First-principles data

compound & symmetry & theory & cell volume per atom [A^3/atom] & expt. \\
\hline
Ga$_2$SnI$_4$ & C2/m & r²SCAN+rVV10 & 36 & - \\
CaPt2Si2 & I4/mmm & GGA-PBEsol & 17 & - \\
Heusler Ru$_2$MnGa & Fm-3m & r²SCAN & 13 & - \\
Lu2RuPd & Fm-3m & r²SCAN & 19 & - \\
sodium hexatitanate & C2/m & r²SCAN & 12 & volume 12.20 Å³/atom (diffraction) \\
Al2TeS2 & Cmc21 & r²SCAN+rVV10 & 25 & - \\
KH$_4$ClF$_4$ & C2 & r²SCAN+rVV10 & 13 & - \\
Pd2Te4Se3 & P31m & LDA & 23 & - \\
Y2O2(O2) & C2/m & r²SCAN+rVV10 & 14 & Y2O2(O2) (P21/c): volume 17.16 Å³/atom (diffraction) \\
RbInW$_2$O$_8$ & P-3m1 & r²SCAN & 19 & volume 18.70 Å³/atom (diffraction) \\
WMo$_2$Se$_4$S$_2$ & P3m1 & r²SCAN+D4 & 20 & - \\
Ba$_2$PbBi$_2$ & Immm & GGA-PBEsol & 38 & - \\
cesium tin fluoride & Cmcm & r²SCAN+rVV10 & 23 & CsSnF3 (P21/c): volume 22.72 Å³/atom (296 K, diffraction) \\
SrLaO$_2$I & Cmcm & HSE & 25 & - \\
K$_2$Na$_2$BaSb$_2$ & R-3m & r²SCAN+rVV10 & 35 & - \\
SrZnGe & P6$_3$/mmc & r²SCAN+rVV10 & 24 & - \\